Computed values

[r2SCAN] LuCuSi (P6₃/mmc): volume per atom = 17.5 Å^3/atom
[r2SCAN] Cu₂MgTiO₄ (C2/c): incompressibility = 147 GPa
[r2SCAN] NaInSe2 (R-3m): volume per atom = 24.1 Å^3/atom [experimental value: volume = 23.79 Å³/atom (diffraction)]
[r2SCAN+U] Li₂MnVO₄ (Pc): largest site-resolved magnetic moment = 4.12 Bohr magnetons, magnetization = 0.00 T, min(E_non-FM) − E_FM = -10.5 meV per magnetic atom
[HSE06] cubic silver molybdate: calculated bandgap energy = 3.60 eV [experimental value: optical gap = 3.38 eV (the highest of five samples, the lowest being 3.30 eV, at an unstated temperature, by diffuse reflectance, on a powder)]
[r2SCAN+rVV10] CsDyMg₂S₄ (R3̄m): volume per atom = 23.5 Å^3/atom
[r2SCAN] Ti₂Fe₂AlC₃ (P6₃/mmc): formation energy from the elements = -0.44 eV atom⁻¹
[PBE] Li₄Mn₂As₃ (I4/mmm): net magnetic moment μ = 0.00 μB per atom
[HSE06] BaSrTiGeO₆ (F4̄3m): calculated smallest direct gap = 4.31 eV
[r2SCAN+rVV10] nickel hydroxide (Cm): volume per atom = 7.3 Å^3/atom [experimental value: Ni(OH)2 (P-3m1): volume = 7.80 Å³/atom (293 K, diffraction)]
[r2SCANh] Rb₂CrO₃ (Pbcn): E_g (r2SCANh) = 2.77 eV, offset of the lowest direct bandgap above the fundamental bandgap with the r2SCANh hybrid functional = 0.00 eV
[r2SCAN] Ni3Zn2Si (P-3m1): mass per unit volume = 8.21 g/cm³, cohesive energy E_c = 3.94 eV atom⁻¹, DOS at E_F = 0.47 per eV per atom